Simulation summary

Q: What does r2SCAN+D3 give for double perovskite Ca2InNbO6?
A: The formation energy is -2.9 eV per atom.

Task: estimate the GGA-PBEsol result for Ti2AlC MAX phase (#194).
Answer: formation energy -0.8 eV per atom

Q: What does HSE06 hybrid DFT give for dreyerite (bismuth vanadate)?
A: The formation energy is -2.0 eV per atom.

Task: estimate the GGA-PBE result for Re2C (#194).
Answer: formation energy -0.1 eV per atom

Measurements on CeB6 (Pm-3m) find a formation enthalpy of -351.46 kJ/mol (298 K).
Q: What does SCAN give for cerium hexaboride (CeB6) (#221)?
A: The formation energy is -0.6 eV per atom.

Task: estimate the HSE06+D3 result for CsBa2SnS4Cl (P21/c).
Answer: formation energy -1.8 eV per atom

Task: estimate the PBE+D3 result for CsGdCdSe3 (#63).
Answer: formation energy -1.4 eV per atom

Experimentally, CaCl2 (Pnnm) has a formation enthalpy of -795.4 kJ/mol, or -2.748 eV/atom (298 K).
Q: What does HSE06 hybrid DFT give for orthorhombic calcium chloride (#58)?
A: The formation energy is -2.6 eV per atom.

In experiments on V2O5 (Pmmn), the formation enthalpy is -1559 kJ/mol (298 K).
Q: What does MS2 give for alpha-vanadium pentoxide?
A: The formation energy is -2.3 eV per atom.

When Th3N4 (R-3m) is measured, the formation enthalpy is -309.6 kcal/mol (298 K, reaction bomb calorimetry).
Q: What does PET-OMATPES (a learned potential that was trained on r2SCAN), at its own relaxed structure and not DFT's give for thorium(IV) nitride (Th3N4) (#166)?
A: The formation energy is -1.9 eV per atom.

Task: estimate the optB88-vdW result for NaBaP3O9 (#19).
Answer: formation energy -2.6 eV per atom

Experimentally, WSe2 (P63/mmc) has a formation enthalpy of -190 kJ/mol (at 298 K).
Q: What does r2SCAN meta-GGA give for 2H-tungsten diselenide?
A: The formation energy is -0.6 eV per atom.

Q: What does PBE+D3 give for ErAu (Pm-3m)?
A: The formation energy is -0.9 eV per atom.

Q: What does GGA-PBE give for BaTm2ZnO5 (#62)?
A: The formation energy is -2.9 eV per atom.

Q: What does PBE+U give for Ag2MoI4O14 (#15)?
A: The formation energy is -0.8 eV per atom.

Task: estimate the r2SCAN0 result for defect chalcopyrite mercury thiogallate.
Answer: formation energy -0.8 eV per atom